DFT results

## Pb2Sn2S3Te (Amm2)
rVV10 results
lattice parameter along the a axis: 8.718 Å
cell length b: 4.271 Å
cell length c: 12.11 Å
density ρ: 6.449 g/cm^3
average nearest-neighbor distance ⟨dNN⟩: 2.770 Å

## tetragonal Sr2Ir2AlSi (P4mm, #99), -4.5% equibiaxial strain in (001)
DFT-r2SCAN results
lattice parameter along the a axis: 4.064 Å
cell length c: 8.766 Å
density ρ: 7.050 g/cm^3
average nearest-neighbor distance ⟨dNN⟩: 2.651 Å
d_min(Ir–first shell): 2.345 Å
longest Ir–neighbour distance in the first coordination sphere: 2.432 Å

## trigonal Sr2MgS3 (P-3m1, #164)
DFT-r2SCAN results
lattice parameter along the a axis: 4.078 Å
cell length c: 10.01 Å
density ρ: 3.407 g/cm^3
average nearest-neighbor distance ⟨dNN⟩: 2.850 Å

## ZnSiN2 (R3m), at 15 GPa
r2SCAN+D3(BJ) results
lattice parameter along the a axis: 2.976 Å
cell length c: 15.19 Å
density ρ: 5.197 g/cm^3
average nearest-neighbor distance ⟨dNN⟩: 1.741 Å
d_min(N–first shell): 1.620 Å
longest N–neighbour distance in the first coordination sphere: 2.015 Å

## monoclinic ZrO2, under 15 GPa pressure
DFT-r2SCAN results
lattice parameter along the a axis: 4.966 Å
cell length b: 5.219 Å
cell length c: 5.003 Å
density ρ: 6.353 g/cm^3
average nearest-neighbor distance ⟨dNN⟩: 2.039 Å
d_min(O–first shell): 2.010 Å
measured: ZrO2 (P21/c): a = 5.147, b = 5.205, c = 5.319 Å (powder XRD, on the paper's own axes); ZrO2 (monoclinic, P21/c) at ambient pressure: density = 5.73 g/cm³

## monoclinic BaPd2Sn2 (C2/m, #12)
DFT-r2SCAN results
lattice parameter along the a axis: 11.60 Å
cell length b: 4.744 Å
cell length c: 4.939 Å
density ρ: 7.699 g/cm^3
average nearest-neighbor distance ⟨dNN⟩: 2.812 Å
lattice parameter β (conventional cell): 111.2 degrees

## calcium ferrite-type SrIn2O4, +2.4% strain applied along the [001] axis
DFT-r2SCAN results
lattice parameter along the a axis: 9.776 Å
cell length b: 3.256 Å
cell length c: 11.81 Å
density ρ: 6.738 g/cm^3
average nearest-neighbor distance ⟨dNN⟩: 2.240 Å
d_min(In–first shell): 2.172 Å
measured: SrIn2O4 (Pnma): a = 9.809, b = 3.265, c = 11.449 Å (diffraction, on the paper's own axes)

## monoclinic Pb3Sn3SeS5 (Cm, #8)
DFT-HSE06 results
lattice parameter along the a axis: 7.062 Å
cell length b: 12.23 Å
cell length c: 7.982 Å
density ρ: 6.133 g/cm^3
average nearest-neighbor distance ⟨dNN⟩: 2.762 Å
lattice parameter β (conventional cell): 107.1 degrees

## Zr2GaSb3 (P-4m2)
DFT-r2SCAN results
lattice parameter along the a axis: 3.933 Å
cell length c: 8.769 Å
density ρ: 7.559 g/cm^3
average nearest-neighbor distance ⟨dNN⟩: 2.916 Å

## AgCd2AlTe4 (I-42m), at 3 GPa
DFT-r2SCAN results
lattice parameter along the a axis: 6.344 Å
cell length c: 12.33 Å
density ρ: 5.821 g/cm^3
average nearest-neighbor distance ⟨dNN⟩: 2.658 Å
d_min(Te–first shell): 2.592 Å
longest Te–neighbour distance in the first coordination sphere: 2.777 Å

## MgCdSTe (P3m1)
DFT-HSE06 results
lattice parameter along the a axis: 4.358 Å
cell length c: 7.085 Å
density ρ: 4.223 g/cm^3
average nearest-neighbor distance ⟨dNN⟩: 2.559 Å
d_min(S–first shell): 2.438 Å
longest S–neighbour distance in the first coordination sphere: 2.622 Å

## orthorhombic Co2PtNiAlSi (I212121, #24)
DFT-r2SCAN results
lattice parameter along the a axis: 5.408 Å
cell length b: 5.476 Å
cell length c: 10.81 Å
density ρ: 8.851 g/cm^3
average nearest-neighbor distance ⟨dNN⟩: 2.313 Å
d_min(Al–first shell): 2.342 Å

## tetragonal Ga4PAs2Sb (I-4, #82)
DFT-HSE06 results
lattice parameter along the a axis: 5.742 Å
cell length c: 11.47 Å
density ρ: 5.105 g/cm^3
average nearest-neighbor distance ⟨dNN⟩: 2.445 Å
d_min(As–first shell): 2.454 Å
longest As–neighbour distance in the first coordination sphere: 2.490 Å

## cubic RbBaP (F-43m, #216)
DFT-r2SCAN results
lattice parameter along the a axis: 7.786 Å
density ρ: 3.572 g/cm^3
average nearest-neighbor distance ⟨dNN⟩: 3.371 Å

## hexagonal FrMnCl3 (P63/mmc, #194)
DFT-HSE06 results
remark: not the ground state
lattice parameter along the a axis: 7.531 Å
cell length c: 6.334 Å
density ρ: 4.103 g/cm^3
average nearest-neighbor distance ⟨dNN⟩: 2.792 Å
average nearest-neighbor distance around Cl (CN = 2): 2.548 Å

## trigonal Sn2PtSe6 (P-31m, #162)
r2SCAN+rVV10 results
lattice parameter along the a axis: 6.539 Å
cell length c: 6.121 Å
density ρ: 6.640 g/cm^3
average nearest-neighbor distance ⟨dNN⟩: 2.559 Å
d_min(Pt–first shell): 2.517 Å
longest Pt–neighbour distance in the first coordination sphere: 2.517 Å

## orthorhombic NbPtAl2 (Cmmm, #65)
DFT-r2SCAN results
lattice parameter along the a axis: 4.117 Å
cell length b: 4.122 Å
cell length c: 7.321 Å
density ρ: 9.141 g/cm^3
average nearest-neighbor distance ⟨dNN⟩: 2.699 Å
average nearest-neighbor distance around Nb (CN = 12): 2.888 Å

## SrMgAgSn2 (I-4m2), -1.5% uniaxial strain along [001]
DFT-r2SCAN results
lattice parameter along the a axis: 4.664 Å
cell length c: 12.12 Å
density ρ: 5.759 g/cm^3
average nearest-neighbor distance ⟨dNN⟩: 2.977 Å
d_min(Sr–first shell): 3.584 Å
longest Sr–neighbour distance in the first coordination sphere: 3.824 Å

## rock-salt InAs
DFT-r2SCAN results
lattice parameter along the a axis: 5.685 Å
density ρ: 6.859 g/cm^3
average nearest-neighbor distance ⟨dNN⟩: 2.843 Å
average nearest-neighbor distance around As (CN = 6): 2.843 Å
measured: InAs (F-43m): density = 5.66 g/cm³ (300 K)

## rhombohedral ZnIn2SnO6 (R3, #146), -1.2% strain applied along the [0001] axis
DFT-r2SCAN results
lattice parameter along the a axis: 5.414 Å
cell length c: 14.15 Å
density ρ: 7.068 g/cm^3
average nearest-neighbor distance ⟨dNN⟩: 2.051 Å
d_min(Zn–first shell): 2.031 Å
longest Zn–neighbour distance in the first coordination sphere: 2.031 Å

## Sn3GeO8 (Pmmm)
DFT-HSE06 results
lattice parameter along the a axis: 3.114 Å
cell length b: 6.581 Å
cell length c: 6.648 Å
density ρ: 6.785 g/cm^3
average nearest-neighbor distance ⟨dNN⟩: 1.987 Å

## B2 RhAl (Pm-3m)
DFT-r2SCAN results
lattice parameter along the a axis: 2.978 Å
density ρ: 8.168 g/cm^3
average nearest-neighbor distance ⟨dNN⟩: 2.579 Å
d_min(Al–first shell): 2.579 Å
longest Al–neighbour distance in the first coordination sphere: 2.579 Å
measured: a = 2.98 Å (CsCl type), density = 8.1 g/cm³ (X-ray)

## tetragonal BaAuZnGa2 (I-4m2, #119)
DFT-r2SCAN results
lattice parameter along the a axis: 4.608 Å
cell length c: 10.58 Å
density ρ: 7.965 g/cm^3
average nearest-neighbor distance ⟨dNN⟩: 2.819 Å

## rhombohedral ordered Cs0.5K0.5Br (R-3m, #166)
DFT-r2SCAN results
lattice parameter along the a axis: 4.893 Å
cell length c: 24.37 Å
density ρ: 3.271 g/cm^3
average nearest-neighbor distance ⟨dNN⟩: 3.419 Å
average nearest-neighbor distance around Cs (CN = 6): 3.614 Å

## monoclinic TeSe2 (C2, #5)
r2SCAN+D3(BJ) results
remark: doubtful: two programs disagree under rev-vdW-DF2
lattice parameter along the a axis: 7.637 Å
cell length b: 4.254 Å
cell length c: 5.331 Å
average nearest-neighbor distance ⟨dNN⟩: 2.484 Å
d_min(Se–first shell): 2.423 Å
longest Se–neighbour distance in the first coordination sphere: 2.605 Å

## monoclinic Li2Ga2Se3Te (C2, #5)
DFT-r2SCAN results
lattice parameter along the a axis: 12.49 Å
cell length b: 5.940 Å
cell length c: 6.062 Å
density ρ: 4.317 g/cm^3
average nearest-neighbor distance ⟨dNN⟩: 2.475 Å
lattice parameter β (conventional cell): 117.6 degrees

## tetragonal Ti4RhPd (P4/mmm, #123), -3% equibiaxial strain in (001)
DFT-r2SCAN results
lattice parameter along the a axis: 2.972 Å
cell length c: 10.48 Å
density ρ: 7.191 g/cm^3
average nearest-neighbor distance ⟨dNN⟩: 2.708 Å
d_min(Pd–first shell): 2.754 Å
longest Pd–neighbour distance in the first coordination sphere: 3.605 Å

## rhombohedral Ba2CuZn (R3m, #160)
DFT-r2SCAN results
lattice parameter along the a axis: 4.523 Å
cell length c: 25.74 Å
density ρ: 4.409 g/cm^3
average nearest-neighbor distance ⟨dNN⟩: 2.991 Å
d_min(Zn–first shell): 2.612 Å
longest Zn–neighbour distance in the first coordination sphere: 2.612 Å

## theta-Al2O3 (C2/m)
DFT-r2SCAN results
lattice parameter along the a axis: 11.80 Å
cell length b: 2.909 Å
cell length c: 5.619 Å
density ρ: 3.621 g/cm^3
average nearest-neighbor distance ⟨dNN⟩: 1.785 Å
lattice parameter β (conventional cell): 104.1 degrees
measured: a = 11.86, c = 5.63 Å (powder, X-ray diffraction, on the paper's own axes), density = 3.56 g/cm³ (θ, 293 K)

## MgLa2SiO6 (I4/m)
DFT-r2SCAN results
lattice parameter along the a axis: 5.375 Å
cell length c: 7.649 Å
density ρ: 6.406 g/cm^3
average nearest-neighbor distance ⟨dNN⟩: 1.967 Å

## tetragonal AgGaSe2 (P-4m2, #115), +0.8% strain applied along the [110] axis
DFT-r2SCAN results
lattice parameter along the a axis: 3.960 Å
cell length c: 6.339 Å
density ρ: 5.606 g/cm^3
average nearest-neighbor distance ⟨dNN⟩: 2.489 Å
d_min(Ag–first shell): 2.638 Å
longest Ag–neighbour distance in the first coordination sphere: 2.638 Å
measured: unstrained AgGaSe2 (chalcopyrite, I-42d): density = 5.84 g/cm³ (X-ray)

## tetragonal BaPbF4 (P4/mmm, #123)
DFT-PBEsol results
lattice parameter along the a axis: 4.253 Å
cell length c: 6.005 Å
density ρ: 6.430 g/cm^3
average nearest-neighbor distance ⟨dNN⟩: 2.583 Å